Computed values

| Compound | Space group | System | measured | Functional | Remark | Highest zone-center phonon [cm-1] |
|---|---|---|---|---|---|---|
| ordered GdP₀.₇₅Sb₀.₂₅ | Cmmm, no. 65 | - | - | r2SCAN meta-GGA | without LO-TO splitting | 284 |
| Ta3B2 | P4/mbm | - | - | PET-OMAD-S (machine-learned potential) | without LO-TO splitting | 590 |
| ordered Mg₀.₅Zn₀.₅SnAs₂ | I4̄, no. 82 | (100) biaxial strain, ε = +2% | - | r2SCAN meta-GGA | without LO-TO splitting | 299 |
| Ba₃In₂As₃P | C2, no. 5 | at 3 GPa | - | HSE06 hybrid DFT | without LO-TO splitting | 323 |
| ordered Al₀.₅In₀.₅N | P4̄m2, no. 115 | +1% uniaxial strain parallel to [100] | - | SOGGA11 | without LO-TO splitting | 617 |
| ordered YTe₀.₅Se₁.₅ | P4̄m2, no. 115 | - | - | DFT-LDA | without LO-TO splitting | 215 |
| Ti2GaP | Cmcm | on the lattice of Zr2GaP | - | r2SCAN meta-GGA | without LO-TO splitting | 333 |
| ordered CdS₀.₂₅Se₀.₅Te₀.₂₅ | R3m, no. 160 | - | - | r2SCAN meta-GGA | without LO-TO splitting | 272 |
| Cu2AlBSe4 | I-4 | -1.5% uniaxial strain along [001] | - | HSE06 hybrid DFT | without LO-TO splitting | 572 |
| ReAlSi | P4/nmm, no. 129 | - | - | DFT (PBEsol) | without LO-TO splitting | 477 |
| InAl₂BN₄ | P4̄2m, no. 111 | +1.2% uniaxial strain parallel to [001] | - | r2SCAN meta-GGA | without LO-TO splitting | 759 |
| Cs4AuCuAs2 | C2/m | at 6 GPa | - | DFT (PBEsol) | without LO-TO splitting | 298 |
| Ga5Al2P3Sb4 | R3m | at 4.5 GPa | - | r2SCAN meta-GGA | without LO-TO splitting | 467 |
| ordered Sc₀.₂₅In₀.₅Ga₀.₂₅N | C2/m, no. 12 | (010)-plane biaxial strain: +3%, cell clamped out of plane | - | r2SCAN meta-GGA | without LO-TO splitting | 574 |
| In₄Al₂P₃Sb₃ | P3m1, no. 156 | -1.6% uniaxial strain parallel to [112̄0] | - | MACE-MPA-0 (machine-learned potential) | without LO-TO splitting | 400 |
| InAgSSe | R3̄m, no. 166 | cell parameters taken from YAgSSe | - | DFT (PBEsol) | without LO-TO splitting | 230 |
| Rb4HgP2 | R-3m | - | - | r2SCAN meta-GGA | without LO-TO splitting | 324 |
| Sc2HfO2 | Immm | - | - | HSE06 hybrid DFT | without LO-TO splitting | 514 |
| ordered In₀.₈Al₀.₂P | I4̄m2, no. 119 | - | - | PET-OMAD-S (machine-learned potential) | without LO-TO splitting | 407 |
| CrB-type CaSi | Cmcm | - | CaSi (Cmcm): highest zone-centre phonon = 355.9 cm⁻¹ (film, micro-Raman at room temperature) | DFT-LDA | without LO-TO splitting | 389 |
| Co₂PdSn₄ | R3̄m, no. 166 | (0001)-plane biaxial strain: +2.25%, cell clamped out of plane | - | MACE-MPA-0 (machine-learned potential) | without LO-TO splitting | 180 |
| W₅Ag | Cmmm, no. 65 | - | - | DFT (PBEsol) | without LO-TO splitting | 205 |
| NaLiCdO₂ | C2/m, no. 12 | (001)-plane biaxial strain: +2.25%, cell clamped out of plane | - | DFT (PBEsol) | without LO-TO splitting | 528 |
| TiTa₃Si₂ | Fmm2, no. 42 | (001)-plane biaxial strain: +1.5%, cell clamped out of plane | - | PET-OMat-S (machine-learned potential) | without LO-TO splitting | 389 |